formula & space group & system & method & result & measured \\
\hline
hexagonal ordered Hf$_{0.25}$Zr$_{0.75}$N & P$\bar{6}$m2, hexagonal & - & DFT (PBEsol) & bulk modulus 268 GPa & - \\
zinc-blende GaP & F$\bar{4}$3m, cubic & ε$_{biax}$ = -1% in the (001) plane & PBEsol on HSE06 bands + spin-orbit coupling & electron mobility at 300 K (mean over directions) 357.6 cm²/(V s); electron mobility at 300 K (in the strained plane, on average) 290.9 cm²/(V s); electron mobility at 300 K (normal to the strained plane) 491.1 cm²/(V s); hole mobility at 300 K (mean over directions) 335.2 cm²/(V s); hole mobility at 300 K (in the strained plane, on average) 348.2 cm²/(V s); hole mobility at 300 K (normal to the strained plane) 309.2 cm²/(V s) & unstrained GaP (F-43m): hole mobility 150 cm²/(V s) (300 K, handbook's upper value for pure samples); unstrained GaP (zincblende, F-43m): electron mobility 150 cm²/(V s) (300 K, intrinsic) \\
ZrTiHf2N4 & I-4m2 & - & PET-MAD-S 1.6 (machine-learned potential) & lowest optical phonon at the zone centre (negative if imaginary) 126.8 cm⁻¹ & - \\
tetragonal Ga$_{2}$AlAs$_{2}$Sb & I$\bar{4}$m2, tetragonal & - & r2SCAN meta-GGA & volume 24.8 Å³/atom & - \\